Calculated properties

1. CaLa$_{2}$O$_{6}$Sn (R$\bar{3}$, no. 148): HSE06 computed minimum direct band gap 6.11 eV
2. PdSnTh (F$\bar{4}$3m, no. 216): HSE06 computed minimum direct band gap 0.77 eV, computed band gap including spin-orbit coupling 0.42 eV
3. AsGa$_{2}$Ge$_{2}$Te (P$\bar{3}$m1, no. 164): HSE06 computed minimum direct band gap 0.62 eV
4. K$_{2}$S$_{4}$Se (P2$_{1}$2$_{1}$2$_{1}$, no. 19): HSE06+D3 computed minimum direct band gap 2.46 eV, computed band gap including spin-orbit coupling 2.46 eV, density 2.58 g/cc, energy above the convex hull of competing phases 39 meV per atom
5. Cs3LuH6 (P-1): HSE06 computed minimum direct band gap 3.84 eV, computed band gap including spin-orbit coupling 3.66 eV, density 3.95 g/cc, energy above the convex hull of competing phases 48 meV per atom
6. Dy$_{2}$KLiMo$_{4}$O$_{16}$ (C2/c, no. 15): HSE06 (remark: 4f levels left out) computed minimum direct band gap 4.66 eV
7. BrIPb (Pca2$_{1}$, no. 29): HSE06+D3 computed minimum direct band gap 3.25 eV, density 6.66 g/cc
8. CdLa$_{2}$O$_{6}$Pd (P2$_{1}$/c, no. 14): HSE06 computed minimum direct band gap 2.95 eV, computed band gap including spin-orbit coupling 2.91 eV
9. KNbO2 (Cm): HSE06 computed minimum direct band gap 2.03 eV
10. AsGaO$_{4}$ (I$\bar{4}$, no. 82): HSEsol computed minimum direct band gap 6.09 eV, computed band gap including spin-orbit coupling 5.80 eV, density 3.53 g/cc, energy above the convex hull of competing phases 6 meV per atom; vs experiment: AsGaO4 (hexagonal, P3121): density 4.2 g/cm³ (calculated from X-ray cell)
11. BeO$_{4}$W (F$\bar{4}$3m, no. 216): HSE06 computed minimum direct band gap 6.72 eV, computed band gap including spin-orbit coupling 6.37 eV, density 3.60 g/cc, energy above the convex hull of competing phases -6 meV per atom
12. Cu3AsS4 (I-42m): HSE06+D3 computed minimum direct band gap 1.36 eV, computed band gap including spin-orbit coupling 1.20 eV, density 4.64 g/cc, energy above the convex hull of competing phases -35 meV per atom; vs experiment: band gap 1.2 eV, density 4.4 g/cm³ (luzonite, specific gravity of mineral)
13. CH3NH3InGe2Cl6 (P1): HSE06 computed minimum direct band gap 3.25 eV
14. IrN6F (Pnma): HSE06 computed minimum direct band gap 1.44 eV
15. CO$_{5}$Sm$_{2}$ (Pbcn, no. 60): HSE06 (remark: 4f levels left out) computed minimum direct band gap 6.04 eV
16. Ba2PbTeO6 (C2/m): HSE06 computed minimum direct band gap 3.95 eV, computed band gap including spin-orbit coupling 2.75 eV
17. ClKMoO$_{5}$P (P4/nmm, no. 129): r2SCAN+U computed minimum direct band gap 2.34 eV
18. AsMg$_{2}$N$_{3}$ (Cmc2$_{1}$, no. 36): HSE06 computed minimum direct band gap 4.29 eV, density 3.85 g/cc, energy above the convex hull of competing phases -87 meV per atom
19. HgOS (P21): HSE06 computed minimum direct band gap 1.98 eV
20. As$_{2}$SnZn (P$\bar{4}$m2, no. 115): HSE06 computed minimum direct band gap 0.53 eV; vs experiment: As2SnZn (I-42d): band gap 0.7 eV (polycrystal, thermal gap from Arrhenius slope of high-temperature conductivity)
21. BrCsMgTe (P2$_{1}$/c, no. 14): r²SCAN computed minimum direct band gap 3.17 eV, computed band gap including spin-orbit coupling 3.00 eV
22. BiNaO$_{3}$ (R3c, no. 161): HSE06 computed minimum direct band gap 1.40 eV
23. O$_{8}$Pb$_{3}$Zr (P2/c, no. 13): HSE06 computed minimum direct band gap 1.70 eV, density 8.79 g/cc
24. C$_{3}$Lu$_{2}$Y$_{2}$ (I$\bar{4}$, no. 82): HSE06 computed minimum direct band gap 1.12 eV, computed band gap including spin-orbit coupling 1.10 eV